Simulation summary

When CsBr (Fm-3m) (on the lattice of CsCl) is calculated with HSE06@PBE, the calculated smallest direct gap is 5.783 eV. When unstrained CsBr (Pm-3m) is measured, the band gap is 7.3 eV.
When Sr2HfSnO6 (No. 83) is calculated with SevenNet-l3i5 (machine-learned potential), the bulk modulus B is 151 GPa.
We ran GGA-PBE on a two-dimensional (2D) nanosheet of InSe (in-plane ε_xx = ε_yy = +2.4%) and found that its electron affinity (EA) is 4.78 eV.
When Ag2CoAl (P4/mmm) is calculated with WC (remark: doubtful), the density of electronic states g(E) within roughly 0.2 eV on either side of the Fermi level is 0.572 states/eV per atom.
When SrAl2HfO6 (I-42m) is calculated with GGA-PBEsol, the average volume per atom is 10.1 Å^3/atom.
We ran CHGNet 0.3.0 (machine-learned potential) on Ta3VO8 (P2/m) (+2% biaxial strain in the (001) plane, other dimensions held) and found that its energy relative to the unstrained structure is 8.905 meV per atom and its avg. in-plane stress (+ = tension) is 5.713 GPa.
When GeO (No. 36) (at 4 GPa) is calculated with GW (G0W0 from PBE), the calculated energy band gap is 1.99 eV.
When rock-salt GdN ((110) plane strained biaxially by +1%, remaining dimensions unchanged) is calculated with GGA-PBE, the lowest q = 0 optical phonon frequency ν_opt (minus sign if imaginary) is 81.44 1/cm.
When ordered Rb0.5K0.5LaSe2 (No. 12) is calculated with GGA-PBE, the density is 4.408 g/cc, the mean nearest-neighbour distance is 3.137 Å, the lattice constant a is 15.88 Å, the unit-cell edge length b is 4.465 Å, the unit cell dimension c is 7.735 Å and the conventional unit-cell parameter β is 99.29 °.
We ran PET-OMat-S (machine-learned potential) on InYAl2N4 (P-42m) (remark: without LO-TO splitting) and found that its top zone-centre optical mode is 648 1/cm.
We ran GGA-PBEsol on ordered Ga0.2Al0.8P (No. 160) ((0001) plane strained biaxially by +3%, remaining dimensions unchanged) and found that its mean nearest-neighbour distance is 2.391 Å, its min. Al–1NN distance is 2.388 Å and its longest center-to-vertex distance in the Al coordination polyhedron is 2.422 Å.
When TaNbMo2Al12 (Pmmm) is calculated with r2SCAN meta-GGA, the longest center-to-vertex distance in the Mo coordination polyhedron is 2.870 Å.
We ran GGA-PBEsol on Mn2CoAuSb2 (R3m) (remark: doubtful: it includes the strain energy of another functional's geometry) and found that its formation energy per atom is 0.00 eV per atom.
We ran DFT-LDA on YGa3 (No. 221) and found that its density of electronic states g(E) within roughly 0.2 eV on either side of the Fermi level is 0.380 states/eV per atom.
When TaSiC2 (Pm) is calculated with rev-vdW-DF2, the density of electronic states g(E) within roughly 0.4 eV on either side of the Fermi level is 0.341 states/eV per atom.
We ran DFT-LDA on WP (No. 109) (remark: doubtful: differences from other cells or methods may come from unequal k-meshes, smearings or other settings) and found that its C44 is 117.3 GPa, its isotropic Poisson ratio (VRH) is 0.297, its longitudinal wave speed c_L in a polycrystal is 5.887 km/s, its polycrystalline transverse sound velocity is 3.164 km/s and its θ_D from elastic constants is 434.7 K. Experimentally, WP (Pnma) has a Debye temperature of 472 K (single crystal, calorimetric, low-temperature specific heat).
We ran GGA-PBEsol on ordered Hf0.5Zr0.5O2 (No. 65) (-0.8% uniaxial deformation along [001]) and found that its static k value is 29.5. As measured, Hf0.5Zr0.5O2 (alloy, Pca21) has a static permittivity of 36 (10 nm film, 1 kHz, zero bias, oxygen-rich (10 s ozone dose), ferroelectric, small-signal capacitance).
We ran GGA-PBE on a two-dimensional (2D) nanosheet of SnSe (remark: doubtful: the k-points may have missed a band edge, or a crossing of bands) and found that its electron affinity (EA) is 3.34 eV.
We ran r2SCAN meta-GGA on C15 ZrMo2 (No. 227) ((001) plane strained biaxially by +1.6%, remaining dimensions unchanged) (remark: without LO-TO splitting) and found that its top zone-centre optical mode is 300 1/cm.
When ordered Si0.25Ge0.75 (No. 115) (biaxially strained by -2% in the (001) plane) is calculated with revPBE (remark: doubtful: it includes the strain energy of another functional's geometry), the energy relative to the unstrained structure is 22.37 meV per atom.
When ordered Sc0.6Al0.2Ga0.2N (No. 8) is calculated with PET-OMat-S (machine-learned potential), the polycrystalline shear modulus in the Voigt-Reuss-Hill approximation is 106.8 GPa, the Young's modulus (Voigt–Reuss–Hill average) is 269.9 GPa, the isotropic Poisson ratio (VRH) is 0.263, the longitudinal wave speed c_L in a polycrystal is 8.410 km/s, the polycrystalline transverse sound velocity is 4.768 km/s and the θ_D from elastic constants is 717.3 K.
We ran GGA-PBEsol on L10 TiGa (biaxially strained by -2.4% in the (001) plane) (remark: doubtful) and found that its avg. in-plane stress (+ = tension) is -5.205 GPa.
We ran GGA-PBEsol on rhombohedral CdTiO3 (biaxially strained by +1% in the (0001) plane) and found that its lattice constant a is 5.294 Å, its unit cell dimension c is 14.70 Å, its density is 5.817 g/cc, its mean nearest-neighbour distance is 1.957 Å, its min. Cd–1NN distance is 2.227 Å and its longest center-to-vertex distance in the Cd coordination polyhedron is 2.419 Å. In the lab, unstrained CdTiO3 (E2_2 (ilmenite type), R-3) shows a = 5.26, c = 14.94 Å. In the lab, unstrained CdTiO3 (ilmenite, R-3) shows a density of 5.8 g/cm³.
When Ge3C (C2/m) is calculated with GGA-PBE, the density of electronic states g(E) within roughly 0.2 eV on either side of the Fermi level is 0.318 states/eV per atom.
We ran PW91 on bromargyrite (AgBr) (biaxially strained by -0.5% in the (111) plane) and found that its electron effective mass m* is 0.19 m₀. When unstrained AgBr (Fm-3m) is measured, the electron mass is 0.29 m_e (polaron).
We ran r2SCAN meta-GGA on IrNi3Si4 (Pmc21) and found that its average volume per atom is 12.6 Å^3/atom.
We ran HSE06 hybrid DFT on Cs3Cl2Br (No. 71) (-3.6% uniaxial deformation along [100]) and found that its calculated energy band gap is 5.80 eV.
We ran DFT-LDA on WP2 (Cmc21) (+2.4% uniaxial strain along [100], other dimensions held) and found that its mean nearest-neighbour distance is 2.267 Å, its min. W–1NN distance is 2.479 Å and its longest center-to-vertex distance in the W coordination polyhedron is 2.492 Å.
We ran SevenNet-l3i5 (machine-learned potential) on NaAgCuF4 (No. 7) and found that its average volume per atom is 13.8 Å^3/atom.
When Pb2SnTiO6 (Fm-3m) is calculated with r²SCAN0, the calculated energy band gap is 5.32 eV.
When LaYV2O6 (No. 164) is calculated with SevenNet-l3i5 (machine-learned potential), the lowest q = 0 optical phonon frequency ν_opt (minus sign if imaginary) is -138.6 1/cm.
We ran r2SCAN meta-GGA on Cr3Si-type Nb3Si and found that its density of electronic states g(E) within roughly 0.2 eV on either side of the Fermi level is 1.263 states/eV per atom.